{"compound": "monoclinic HoY3Ti4O14", "space_group": "C2/c", "method": "HSE06", "remark": "4f levels left out", "calculated E_g [eV]": 4.49}
{"compound": "Ga4AlN5", "space_group": "P-4m2", "system": "start: r²SCAN", "method": "GW (G₀W₀@r2SCAN)", "calculated E_g [eV]": 3.64, "observed": "Al0.2Ga0.8N (alloy, wurtzite, P63mc): band gap 3.88 eV (film, 295 K, optical transmission)"}
{"compound": "Ir3Zn", "space_group": "P63/mmc", "method": "r2SCAN", "calculated E_g [eV]": 0.00}
{"compound": "rhombohedral Na2SbAsO6", "space_group": "R3", "method": "G0W0 with spin-orbit coupling", "calculated E_g [eV]": 5.94}
{"compound": "orthorhombic ScPS", "space_group": "Pnma", "method": "r2SCAN", "calculated E_g [eV]": 0.00}
{"compound": "orthorhombic Ca3SbN", "space_group": "Cmcm", "method": "r2SCAN", "calculated E_g [eV]": 0.00}
{"compound": "trigonal CaAl4SnSi4O16", "space_group": "P-3", "method": "r2SCAN+rVV10", "calculated E_g [eV]": 4.31}
{"compound": "rhombohedral Sc2Se3", "space_group": "R-3c", "method": "HSE06", "calculated E_g [eV]": 1.99, "observed": "Sc2Se3 (Fddd): band gap 2.13 eV"}
{"compound": "PtTi4O10", "space_group": "I41/a", "method": "r2SCAN+U", "calculated E_g [eV]": 1.83}
{"compound": "tetragonal Cu2MgSiTe4", "space_group": "I-42m", "method": "HSE06", "calculated E_g [eV]": 1.56}
{"compound": "monoclinic LiCa3Zn(PO4)3", "space_group": "Cc", "method": "HSE06", "calculated E_g [eV]": 6.45}
{"compound": "rhombohedral ScIn7O12", "space_group": "R3", "method": "HSE06", "calculated E_g [eV]": 3.21}